1. trigonal Te (space group P3221), -0.75% biaxial strain in the (0001) plane: vdW-DF2 (remark: doubtful: it relaxed to a cell whose proportions differ from the given one's by over 8%; without LO-TO splitting) highest zone-center phonon 118 cm-1 [experimental value: unstrained Te (P3221): highest zone-centre phonon = 142 cm⁻¹ (Raman)]